Q: What does HSE06 hybrid DFT give for BaCu3O4 (Cmmm) (remark: doubtful: it includes the strain energy of another functional's geometry)?
A: The E_form is -1.3 eV/atom.

Q: What does DD-r2SCANH give for β-cristobalite SiO2 (I-42d) (+2.4% biaxial strain in the (100) plane, other dimensions held)?
A: The calculated lowest direct bandgap is 10.36 eV.
Experimentally, unstrained SiO2 (P42/mnm) has an optical gap of 8.75 eV (single crystal, 290 K, optical absorption threshold).